First-principles data

[LDA] SrCdZn2Sn (Imm2): atomic volume = 22.1 Å^3/atom
[HSEsol] Ta2NiIrPt2Zn2 (C222): atomic volume = 14.3 Å^3/atom
[HSE] CeZrPd2Sb2 (P-3m1) (remark: not the ground state): atomic volume = 22.1 Å^3/atom
[PET-OMAD-S (machine-learned potential)] tetragonal lanthanum vanadate: atomic volume = 15.5 Å^3/atom [experiment: LaVO4 (P21/c): volume = 13.90 Å³/atom (293 K, diffraction)]
[r²SCAN] ScInAlN3 (P-3m1): atomic volume = 10.7 Å^3/atom
[GGA-PBEsol] TiVMo6 (P4/mmm): atomic volume = 15.0 Å^3/atom
[r²SCAN-L] magnesium silicon arsenide (MgSiAs2) (Pna2_1): atomic volume = 23.4 Å^3/atom
[HSE] CaMg2Ag2 (I4/mmm), -1% biaxial strain in the (100) plane: atomic volume = 24.0 Å^3/atom
[LDA] ordered MgSnSe1.5Te0.5 (Cm), ε_biax = -1% in the (100) plane: atomic volume = 24.2 Å^3/atom
[PET-MAD-S 1.6+D3(BJ) (machine-learned potential)] Po3TeSe8 (C2): atomic volume = 29.3 Å^3/atom
[PET-OMat-S (machine-learned potential)] ordered Ba0.5Ca0.5ZnIn (P-3m1): atomic volume = 28.1 Å^3/atom
[MACE-MPA-0 (machine-learned potential)] Ta4CuAgAl6 (C2/m): atomic volume = 15.8 Å^3/atom
[r²SCAN] TaNb3C2P2 (P3m1): atomic volume = 13.6 Å^3/atom
[AM05] BaSi2 (P6/mmm), -0.5% uniaxial strain along [11-20]: atomic volume = 24.3 Å^3/atom [experiment: unstrained BaSi2 (P6/mmm): volume = 26.87 Å³/atom (diffraction)]
[GGA-PBEsol] SrCaNBr (P6_3mc): atomic volume = 21.7 Å^3/atom
[PET-OMat-S (machine-learned potential)] Sn2SiC (P3m1), -1% uniaxial strain along [0001]: atomic volume = 21.9 Å^3/atom
[r²SCAN] ScAlN2 (I41/amd): atomic volume = 10.0 Å^3/atom
[GGA-PBEsol] KLi5F6 (C2/m): atomic volume = 10.1 Å^3/atom
[SG4] PdPtH6 (R-3): atomic volume = 7.8 Å^3/atom
[HSE] CaRu2P2 (Fmmm): atomic volume = 15.9 Å^3/atom
[r²SCAN] CsNaTiO3 (Cmcm): atomic volume = 15.8 Å^3/atom
[PET-OMat-S (machine-learned potential)] Al2B4As5P (Cm): atomic volume = 16.5 Å^3/atom
[r²SCAN+rVV10] trigonal selenium (P3_121), at 2 GPa: atomic volume = 24.4 Å^3/atom [experiment: Se (P3121) at ambient pressure: volume = 26.10 Å³/atom (diffraction)]
[r²SCAN] ordered Ba0.5Sr0.5O (Pmma), 1/1 superlattice: atomic volume = 18.9 Å^3/atom
[LDA] ZrTiCo2Cu2In2 (P-4m2), +1.6% biaxial strain in the (110) plane: atomic volume = 14.5 Å^3/atom
[GGA-PBEsol] rhombohedral barium titanate (R3m), ε_biax = +1.6% in the (0001) plane: atomic volume = 13.0 Å^3/atom [experiment: unstrained BaTiO3 (R3m): volume = 12.83 Å³/atom (diffraction)]
[PET-OMat-S (machine-learned potential)] monoclinic wolframite-type CuWO4 (P2/c), +2% biaxial strain in the (010) plane (remark: not the ground state): atomic volume = 11.7 Å^3/atom [experiment: unstrained CuWO4 (P-1): volume = 11.10 Å³/atom (diffraction)]
[vdW-DF2] BaNi2Ga2 (I4/mmm): atomic volume = 22.0 Å^3/atom
[r²SCAN] BaSr2ZnSi2O8 (P-3m1), ε_biax = -1.5% in the (11-20) plane: atomic volume = 12.9 Å^3/atom
[r²SCAN+SOC] ordered Cd0.25Hg0.75Se0.25S0.5Te0.25 (Cm): atomic volume = 28.7 Å^3/atom
[HSE] InHCl (I4/mmm), at 2 GPa (remark: doubtful: two programs disagree under PBEsol): atomic volume = 22.6 Å^3/atom
[PBE0] MgSc2ZrN4 (I-42m): atomic volume = 14.3 Å^3/atom